{"compound": "orthorhombic Al4TaTi", "space_group": "Amm2", "method": "MS-PBEl", "volume per atom [Å^3/atom]": 16.0}
{"compound": "orthorhombic TiMgO3", "space_group": "Cmcm", "system": "lattice parameters set to MgGeO3 values", "method": "PBEsol", "calculated band-gap energy [eV]": 1.83, "expt.": "unstrained TiMgO3 (geikielite, R-3): band gap = 3.7 eV"}
{"compound": "triclinic Al2SeSI2", "space_group": "P-1", "method": "r²SCAN+D3(BJ)-ATM", "E_form [eV atom⁻¹]": -1.08}
{"compound": "orthorhombic Sn2Si2CGe3", "space_group": "Pmm2", "method": "LDA", "lowest Γ-point phonon frequency excluding acoustic modes (imaginary reported as negative) [cm⁻¹]": 55.07}
{"compound": "TeSe3O8", "space_group": "Ama2", "method": "HSE06+D3(BJ)", "calculated lowest direct bandgap [eV]": 4.900}
{"compound": "tetragonal AlMn2Ge", "space_group": "I4mm", "method": "LDA", "average band velocity magnitude at EF [10⁵ m/s]": 2.085}
{"compound": "tetragonal In4N2PAs", "space_group": "I-4", "system": "(001) in-plane biaxial strain of +1.5%", "method": "r²SCAN+rVV10", "E_strained − E_unstrained [meV atom⁻¹]": 2.649, "average in-plane normal stress (+ tensile, − compressive) [GPa]": 1.426}
{"compound": "cubic Pd2KH", "space_group": "Fd-3m", "method": "MACE-MPA-0 (machine-learned potential)", "modulus of rigidity (Hill average) [GPa]": 16.63, "modulus of elasticity (Hill average) [GPa]": 45.73, "C11 [GPa]": 79.68, "C12 [GPa]": 51.74, "C44 [GPa]": 18.68, "Poisson's ratio (Voigt–Reuss–Hill average)": 0.375}
{"compound": "V4Cr2N3", "space_group": "C2", "method": "PET-OMat-S (machine-learned potential)", "lowest Γ-point phonon frequency excluding acoustic modes (imaginary reported as negative) [cm⁻¹]": 186.0}
{"compound": "black P", "space_group": "Cmce", "system": "-2.25% uniaxial strain along [100]", "method": "r²SCAN+D4", "volume per atom [Å^3/atom]": 19.6, "expt.": "unstrained P (Cmce): volume = 19.03 Å³/atom (293 K, diffraction)"}
{"compound": "VMoIrCu", "space_group": "Pmmm", "method": "HSEsol", "calculated band-gap energy [eV]": 0.00}
{"compound": "hexagonal Mg3La", "space_group": "P63/mmc", "method": "r2SCAN", "calculated band-gap energy [eV]": 0.00, "expt.": "Mg3La (Fm-3m): band gap = 0 eV (a metal, no gap)"}
{"compound": "hexagonal InTi4C2S", "space_group": "P-6m2", "method": "SevenNet-l3i5 (machine-learned potential)", "E_form [eV atom⁻¹]": -1.04}
{"compound": "orthorhombic PbSi2Ge3", "space_group": "Imm2", "method": "r2SCAN", "remark": "without LO-TO splitting", "ω_max(Γ) [cm⁻¹]": 398}
{"compound": "MgCrBr6", "space_group": "R-3", "method": "r2SCAN", "DOS within ~0.2 eV of EF [states/eV per atom]": 0.604, "degree of spin polarisation around EF [%]": 84.75, "modulus of rigidity (Hill average) [GPa]": 16.21, "modulus of elasticity (Hill average) [GPa]": 41.49, "C11 [GPa]": 52.66, "C12 [GPa]": 17.36}
{"compound": "In4AlPAs4", "space_group": "Imm2", "method": "r2SCAN", "ρ_calc [g cm⁻³]": 5.083, "average nearest-neighbour interatomic distance [Å]": 2.570, "lattice parameter a [Å]": 4.218, "length of lattice vector b [Å]": 4.230, "lattice constant c [Å]": 29.92, "average distance from the Al site to its 4 nearest neighbors [Å]": 2.464}
{"compound": "trigonal Al2Mo3V3C4", "space_group": "P-3m1", "method": "PET-OMat-S (machine-learned potential)", "E_form [eV atom⁻¹]": -0.33}
{"compound": "trigonal ordered Hf0.25Zr0.25Ti0.5S2", "space_group": "P3m1", "system": "ε_[11-20] = -3%, uniaxial", "method": "r²SCAN+D3(BJ)", "remark": "without LO-TO splitting", "ω_max(Γ) [cm⁻¹]": 388}
{"compound": "tetragonal Cu2HfLa", "space_group": "P4/mmm", "method": "PET-OMat-S (machine-learned potential)", "remark": "without LO-TO splitting", "ω_max(Γ) [cm⁻¹]": 148}
{"compound": "tetragonal GaAg2CaGe", "space_group": "I4mm", "method": "MS0", "volume per atom [Å^3/atom]": 20.2}
{"compound": "monoclinic ordered CdSiAs0.5P1.5", "space_group": "C2", "method": "r2SCAN", "hole effective mass mh* harmonically averaged over directions [m₀]": 0.259}
{"compound": "orthorhombic Ag2GeTe2S", "space_group": "Cmc21", "system": "P = 2 GPa", "method": "GAM", "remark": "without LO-TO splitting", "ω_max(Γ) [cm⁻¹]": 309}
{"compound": "SO2", "space_group": "Aea2", "method": "PBEsol+D3(BJ)", "calculated lowest direct bandgap [eV]": 3.204}
{"compound": "hexagonal ordered LiSrP0.5As0.5", "space_group": "P-6m2", "method": "PBEsol", "hole effective mass mh* harmonically averaged over directions [m₀]": 0.238, "modulus of rigidity (Hill average) [GPa]": 36.89, "modulus of elasticity (Hill average) [GPa]": 86.97, "C11 [GPa]": 103.9, "C12 [GPa]": 20.31}